Computed values

At the PBE0 level, W2SSe3 in No. 164 (P-3m1-type order, 20% pairs of dissimilar atoms) shows a theoretical electronic band gap of 1.8 eV.

At the HSE03 level, Na3As in No. 225 shows a theoretical electronic band gap of 0.7 eV.

According to HSE06@PBE, Al2PAs in No. 160 (strained +1.2% in shear between [0001] and [1-100]) has a theoretical electronic band gap of 2.0 eV.

According to PBEsol, YScGaN3 in Imm2 (+3% biaxial strain in the (001) plane) has a theoretical electronic band gap of 0.9 eV.

According to PW91, LiGaSSe in No. 24 has a theoretical electronic band gap of 2.4 eV.

As measured, GaP0.75As0.25 (alloy, F-43m) has a band gap of 2.12 eV (300 K, indirect, single-crystal epitaxial film, optical measurement). According to SCAN, Ga4P3As in Cm (+3% uniaxial strain along [010]) has a theoretical electronic band gap of 1.3 eV.

At the HSE06@PBE level, CdZnPbGeO6 in R3 (on the lattice of CdZnSnGeO6) shows a theoretical electronic band gap of 2.3 eV.

According to PBE, Pt5Pd2NiSi8 in Pm (+2.4% uniaxial strain along [010], other dimensions held) has a theoretical electronic band gap of 0.0 eV.

According to HSE06@PBE, Sn3CdMgSe5 in Cm has a theoretical electronic band gap of 0.7 eV.

According to HSEsol, Y2TaNO8 in No. 8 has a theoretical electronic band gap of 0.8 eV.

In experiments on SrSnO3 (orthorhombic perovskite, Pnma), the band gap is 4.27 eV (indirect). According to HSEsol, SrSnO3 in No. 74 has a theoretical electronic band gap of 3.0 eV.

According to PBE, Zr6BSn2 in No. 189 has a theoretical electronic band gap of 0.0 eV.

According to rVV10, ScGe2GaTe5 in No. 156 (+2% equibiaxial strain in (0001)) has a theoretical electronic band gap of 0.0 eV.

Experimentally, PtS2 (P-3m1) has a band gap of 0.7 eV (powder, quoted from Hulliger). According to PBE, PtS2 in No. 164 has a theoretical electronic band gap of 0.0 eV.

In the lab, Pd0.5Co0.5 (alloy) shows a band gap of 0 eV (metallic, no gap). At the AM05 level, L10 CoPd shows a theoretical electronic band gap of 0.0 eV.

According to HSE06, La2TiN2S2 in No. 187 (lattice fixed to that of La2ZrN2S2) has a theoretical electronic band gap of 0.6 eV.

At the GLLB-SC level, ZrSiC2 in P3m1 shows a theoretical electronic band gap of 1.4 eV.

At the HSE06 level, Li2GeMoO6 in No. 148 shows a theoretical electronic band gap of 3.7 eV.

According to PBE, LuScTa2Se8 in No. 8 (+1.5% equibiaxial strain in (010)) has a theoretical electronic band gap of 0.8 eV.

According to r2SCANh, InBAl2As4 in No. 6 has a theoretical electronic band gap of 1.3 eV.

According to HSE06@PBE, Bi3SbSeTe5 in Cm has a theoretical electronic band gap of 0.8 eV.

In experiments on Mg0.5Zn0.5O (alloy), the band gap is 4.5 eV (film). At the HSE06+D3(BJ) level, MgZnO2 in No. 166 (+0.5% uniaxial strain parallel to [11-20]) shows a theoretical electronic band gap of 4.0 eV.

Experiment gives GaAl2N3 (alloy, P63mc) a band gap of 4.87 eV (film, optical transmittance and reflectance). At the GW (G₀W₀@PBE) level, GaAl2N3 in No. 156 (+1% equibiaxial strain in (0001)) shows a theoretical electronic band gap of 4.1 eV.

According to HSE06, Ca2TiSiO6 in P4/mmm has a theoretical electronic band gap of 3.3 eV.